| Compound | Symmetry | Case | Functional | Result | experiment |
|---|---|---|---|---|---|
| monoclinic Sr₃Mg₃Pt₅TiO₁₈ | C2 | temperature: 300 | r2SCAN | κ_L along c at 300 K (r2SCAN-BTE) 2.80 W/m·K | - |
| CsTlTi4V6O24 | R-3 | temperature: 300 | r2SCAN | κ_L along c at 300 K (r2SCAN-BTE) 1.30 W/m·K | - |
| orthorhombic aluminum antimonate | Cmmm | temperature: 300 | r2SCAN | κ_L along c at 300 K (r2SCAN-BTE) 58.44 W/m·K; ratio of lattice thermal conductivity to coefficient of linear thermal expansion at 300 K (r2SCAN) 9.73 MW/m | - |
| ZrSnO4 | P2/c | temperature: 300 | r2SCAN | κ_L along c at 300 K (r2SCAN-BTE) 13.74 W/m·K | - |
| GaPON2 | Cc | temperature: 300 | r2SCAN | κ_L along c at 300 K (r2SCAN-BTE) 30.31 W/m·K | - |
| cubic platinum diselenide | Fd3̄m | temperature: 300 | r2SCAN | κ_L along c at 300 K (r2SCAN-BTE) 24.51 W/m·K; r2SCAN isotope effect P = (κ_pure − κ_nat)/κ_nat on the lattice thermal conductivity at 300 K 4.1 % | PtSe2 (P-3m1): thermal conductivity = 4.6 W/(m K) (give or take 0.7, along c, at room temperature, by frequency-domain thermoreflectance, on a bulk crystal) |
| cubic ordered Hg₀.₅Cd₀.₅In₂Se₄ | F4̄3m | temperature: 300 | r2SCAN | κ_L along c at 300 K (r2SCAN-BTE) 1.37 W/m·K | - |
| rhombohedral ordered PbTe₀.₅Se₀.₅ | R3̄m | temperature: 300 | r2SCAN+rVV10 | κ_L along c at 300 K (r2SCAN-BTE) 1.26 W/m·K | PbTe0.5Se0.5 (alloy, Fm-3m): thermal conductivity = 0.88 W/(m K) (295 K, less the electrons' part) |